[PBEsol] AlInPAs (P3m1, #156), -1.5% uniaxial strain parallel to [1-100]: volume per atom = 23.9 Å^3/atom
[GAM] InCuMg5 (P4/mmm, #123): volume per atom = 21.5 Å^3/atom
[MS-PBEl] Ag2AsOF5 (Imm2, #44): volume per atom = 18.6 Å^3/atom
[PBEsol] Zn6S2Te3Se (P1), at 1 GPa: volume per atom = 23.5 Å^3/atom
[PET-OMat-S (machine-learned potential)] eta2-CuAl, biaxially strained by +1.5% in the (001) plane: volume per atom = 14.3 Å^3/atom [measured: unstrained CuAl (C2/m): volume = 14.03 Å³/atom (diffraction)]
[PBEsol] L10 PtV: volume per atom = 13.8 Å^3/atom [measured: volume = 14.08 Å³/atom (diffraction)]
[rev-vdW-DF2] LuFe2O4 (R-3m): volume per atom = 12.2 Å^3/atom [measured: volume = 12.34 Å³/atom (diffraction)]
[MACE-MPA-0 (machine-learned potential)] Ga5Ru2Ba (Immm, #71), biaxially strained by -0.5% in the (001) plane: volume per atom = 20.6 Å^3/atom
[PET-OMat-S (machine-learned potential)] KLaHf2O6 (Amm2): volume per atom = 14.1 Å^3/atom
[LDA] cadmium oxide (Fm-3m, #225): volume per atom = 12.4 Å^3/atom [measured: volume = 12.94 Å³/atom (diffraction)]
[PBEsol] Ga2TaZr3C2 (P-3m1, #164): volume per atom = 15.9 Å^3/atom
[HSE06] Ni3Ga (I4/mmm), -0.75% uniaxial strain along [110]: volume per atom = 11.1 Å^3/atom